{"formula": "trigonal Ir₃Si₂", "sg": "#164", "case": "+2% biaxial strain parallel to (0001)", "xc": "MACE-MPA-0 (machine-learned potential)", "atomic volume [Å³/atom]": 14.6}
{"formula": "monoclinic Ag₄AlGaB₂S₈", "sg": "#5", "xc": "PBEsol", "atomic volume [Å³/atom]": 18.2}
{"formula": "monoclinic GdYO₄", "sg": "#12", "case": "C2/m ordered phase, 64% dissimilar pairs", "xc": "PBEsol", "atomic volume [Å³/atom]": 12.9}
{"formula": "LiAgBi2Se4", "sg": "P2/m", "xc": "PBEsol", "atomic volume [Å³/atom]": 23.7}
{"formula": "Sr2Pt4SnGeSi2", "sg": "P-4m2", "case": "at 4 GPa", "xc": "r2SCAN", "atomic volume [Å³/atom]": 19.1}
{"formula": "hexagonal TlF", "sg": "#194", "xc": "r²SCAN+rVV10", "atomic volume [Å³/atom]": 25.0, "experiment": "TlF (Pma2): volume = 20.52 Å³/atom (diffraction)"}
{"formula": "SrLa2ZrO6", "sg": "R-3", "xc": "r2SCAN", "atomic volume [Å³/atom]": 16.1}
{"formula": "D019 MoCo₃", "sg": "#194", "xc": "PBEsol", "atomic volume [Å³/atom]": 11.1, "experiment": "volume = 11.69 Å³/atom (diffraction)"}
{"formula": "monoclinic C₂H₈MgN₂O₄Se₂", "sg": "#14", "case": "at 8 GPa", "xc": "PET-OMat-S+D3(BJ) (machine-learned potential)", "atomic volume [Å³/atom]": 9.4}
{"formula": "tetragonal Zn₂SnSiBi₄", "sg": "#82", "xc": "WC", "atomic volume [Å³/atom]": 32.8}
{"formula": "rhombohedral MgPbSSe", "sg": "#160", "case": "[0001] axis strained uniaxially by -2.4%", "xc": "PBEsol", "atomic volume [Å³/atom]": 22.7}
{"formula": "tetragonal Ba₂TiSnO₆", "sg": "#123", "case": "P4/mmm ordered phase, 33% dissimilar pairs", "xc": "rigid-ion Morse (force field)", "atomic volume [Å³/atom]": 13.4}
{"formula": "ω-Mo", "xc": "LDA", "atomic volume [Å³/atom]": 15.4, "experiment": "Mo (Im-3m): volume = 15.59 Å³/atom (diffraction)"}
{"formula": "orthorhombic NbV₅C₂As₂", "sg": "#38", "xc": "PBEsol", "atomic volume [Å³/atom]": 12.2}
{"formula": "hexagonal Sr₂NiAg", "sg": "#194", "xc": "HSE06", "atomic volume [Å³/atom]": 33.6}
{"formula": "monoclinic Pd₃TaTeSe₇", "sg": "#6", "case": "[001] axis strained uniaxially by +1.2%", "xc": "r²SCAN+D3(BJ)", "atomic volume [Å³/atom]": 21.9}
{"formula": "Hf2ZrSiC4", "sg": "P3m1", "case": "P3m1 order with 40% unlike pairs", "xc": "SevenNet-0 (machine-learned potential)", "atomic volume [Å³/atom]": 14.5}
{"formula": "monoclinic CaNaAuGeS₄", "sg": "#5", "xc": "r2SCAN", "atomic volume [Å³/atom]": 23.6}
{"formula": "monoclinic Zr₄NiPdGe₂Si₂", "sg": "#8", "xc": "PBEsol", "atomic volume [Å³/atom]": 16.6}
{"formula": "Ti2Si", "sg": "I4/mcm", "xc": "PET-OMat-S (machine-learned potential)", "atomic volume [Å³/atom]": 15.6}
{"formula": "tetragonal VCu₂Ge", "sg": "#139", "xc": "PET-OMat-S (machine-learned potential)", "atomic volume [Å³/atom]": 13.5}
{"formula": "hexagonal Ba₂PdNiSb₂", "sg": "#187", "xc": "r2SCAN", "atomic volume [Å³/atom]": 29.3}
{"formula": "rhombohedral Pb₃Si₁₃", "sg": "#160", "case": "at 2 GPa", "xc": "PBEsol", "atomic volume [Å³/atom]": 22.4}
{"formula": "monoclinic PdAuCu₃", "sg": "#15", "xc": "EAM (force field)", "atomic volume [Å³/atom]": 13.6}